Simulation summary

## tetragonal Bi2CuO4 (I4/mmm), (100) face, 5.9 Å slab
r2SCAN+SOC results
work function: 4.7 eV
experimental value: Bi2CuO4 (P4/ncc): work function 5.79 eV (film, UPS secondary-electron cutoff)

## tetragonal Sr2Pd (I4/mcm), (100) face, 3.7 Å slab
r2SCAN+D3(BJ)-ATM results
surface energy: 0.7 J/m²

## tetragonal IrRh2Pt (P4/mmm), (110) face, 5.7 Å slab
DFT-r2SCAN results
density of states within about 0.2 eV of the Fermi level: 1.380 states/eV per atom

## orthorhombic Cs2Pd2CoS4 (Fmmm), V_Co^×, 36-atom cell, μ_i = μ_i(pure element)
DFT-r2SCAN results
defect formation energy: 1.8 eV